Experiment gives InI (Cmcm) a volume of 37.35 Å³/atom (diffraction). PET-OMat-S (machine-learned potential) gives InI in Pm-3m, #221 a cell volume per atom of 38 Å³/atom. PET-OMat-S (machine-learned potential) gives Ni3Sn3Sb in Cm (+0.5% biaxial strain in the (100) plane) a strain energy of 0.510 meV atom⁻¹ and an average in-plane stress (σ_xx + σ_yy)/2 (tensile > 0) of 0.830 GPa. Measurements on NbRu (Pm-3m) find a = 3.185 Å (β austenite, B2, high-temperature phase). GGA-PBE gives B2 NbRu in Pm-3m a density of 10.12 g/cm3, a mean nearest-neighbor separation of 2.745 angstrom, a unit cell dimension a of 3.169 angstrom and a ⟨d⟩ from the Nb site to its 8 NNs of 2.745 angstrom. r²SCAN predicts that MgZn3O4 in Pm (+0.75% biaxial strain in the (010) plane) has a distance from magnesium to the furthest atom in its first coordination sphere of 1.974 angstrom and an out-of-plane strain ε_⊥ for the (010) orientation of -0.653 %. optB88-vdW predicts that SnPt2Se6 in P-3m1, #164 ((0001) biaxial strain, ε = +2%) has a DOS near E_F (about ±0.2 eV) of 0.136 states/eV per atom. GGA-PBE gives PdCuAuSn in Pmm2, #25 a cell volume per atom of 17 Å³/atom. PBE+D3(BJ) predicts that HfSnSSe3 in P3m1 has a ΔE_f of -0.9 eV/atom. HSE06@PBE gives a sheet of WMoSe4 (+1.5% uniaxial strain in its plane, at right angles to a shortest lattice vector) a calculated E_gap of 2.1 eV. GGA-PBE gives TiSi in Cmmm, #65 (uniaxial strain ε = +2% along [010]) a lowest ω_opt(Γ) (< 0 if imaginary) of 108.2 cm⁻¹. MACE-MPA-0 (machine-learned potential) gives Cs2SnCdCl6 in P4/mmm a bulk modulus B of 24 GPa. SevenNet-l3i5 (machine-learned potential) gives LiScTaS4 in P2/m, #10 (remark: without LO-TO splitting) a highest-frequency Γ mode without LO–TO splitting of 344 cm⁻¹. PET-MAD-S 1.6 (machine-learned potential) predicts that Al6P2As3Sb in Cm, #8 (uniaxial strain ε = -0.8% along [001]) (remark: without LO-TO splitting) has a highest-frequency Γ mode without LO–TO splitting of 402 cm⁻¹. PBE+D3(BJ) gives ScNbPS2 in R3m, #160 ((0001) biaxial strain, ε = -1.5%) a cell volume per atom of 18 Å³/atom. AM05 predicts that beta-quartz SiO2 (uniaxial strain ε = +1.5% along [1-100]) (remark: doubtful) has a m_h* (harmonic average over directions) of 2.498 m₀. HSEsol predicts that Sc2AlBiO6 in R3 (-2% biaxial strain in the (0001) plane) has a calculated E_gap of 4.0 eV. GGA-PBE predicts that SrPbMn4O6 in Cmmm, #65 has a total magnetic moment per atom of 1.3 μ_B/atom. GGA-PBE gives KYO2 in R-3m, #166 a total (electronic + ionic) dielectric constant of 15. PET-MAD-S 1.6 (machine-learned potential) predicts that breithauptite (NiSb) ((0001) biaxial strain, ε = -1%) has a strain energy of 1.849 meV atom⁻¹ and an average in-plane stress (σ_xx + σ_yy)/2 (tensile > 0) of -1.756 GPa. GGA-PBE gives In2AlN3 in Cmc2_1, #36 ((001) biaxial strain, ε = +3%) a distance from aluminum to the furthest atom in its first coordination sphere of 2.018 angstrom and an out-of-plane strain ε_⊥ for the (001) orientation of -2.073 %. GGA-PBE predicts that a 2D slab of GaTe has a ΔE_f of -0.4 eV/atom. GGA-PBE predicts that Pb8SeTe7 in C2/m, #12 (uniaxial strain ε = -1.6% along [010]) has a unit cell dimension a of 30.42 angstrom, a lattice parameter b of 4.540 angstrom, a cell parameter along the c axis of 8.020 angstrom, a density of 7.910 g/cm3, a mean nearest-neighbor separation of 3.227 angstrom and a smallest first-neighbour distance of lead of 3.148 angstrom. SevenNet-0 (machine-learned potential) predicts that La2FeTiS6 in Fm-3m, #225 has a ΔE_f of -1.4 eV/atom. HSE06@PBE gives AlGe2TaO6 in Fm-3m (at 5 GPa) a calculated minimum vertical band gap of 3.173 eV. As measured, CdTe (P63mc) has a band gap of 1.47 eV (film, UV-Vis absorption). WC predicts that wurtzite CdTe in P63mc has a calculated minimum vertical band gap of 0.687 eV. PET-MAD-S 1.6 (machine-learned potential) predicts that MoZrTi2Si4 in Pmmm (remark: without LO-TO splitting) has a highest-frequency Γ mode without LO–TO splitting of 418 cm⁻¹. LDA predicts that InGaO3 in P63/mmc (+1.6% biaxial strain in the (0001) plane) has a conduction-band effective mass of 0.20 m₀. r²SCAN gives Li2Co3TaO8 in R-3m, #166 (remark: doubtful: it includes the strain energy of another functional's geometry) a ΔE_f of -1.9 eV/atom. EAM (force field) predicts that CoPt2Ni in Pmm2 has a bulk modulus B of 219 GPa. GGA-PBE predicts that AgAl in R-3m, #166 (initialized in the CuPt-type phase) has a cell volume per atom of 17 Å³/atom. GGA-PBEsol gives RbSr2AsI2 in P-6m2, #187 a calculated E_gap of 0.8 eV. GGA-PBEsol predicts that Ti2Ta3C3Sn2 in P3m1 has a density of 8.777 g/cm3, a mean nearest-neighbor separation of 2.217 angstrom, a unit cell dimension a of 3.255 angstrom, a cell parameter along the c axis of 18.81 angstrom and an average distance from the Ta site to the atoms in its nearest-neighbour shell of 2.046 angstrom. LDA gives Ba2ZrTiO6 in P4/mmm (-1% uniaxial strain along [110]) a unit cell dimension a of 4.050 angstrom, a cell parameter along the c axis of 8.075 angstrom, a density of 6.390 g/cm3, a mean nearest-neighbor separation of 2.150 angstrom, a smallest first-neighbour distance of zirconium of 2.025 angstrom and a distance from zirconium to the furthest atom in its first coordination sphere of 2.114 angstrom.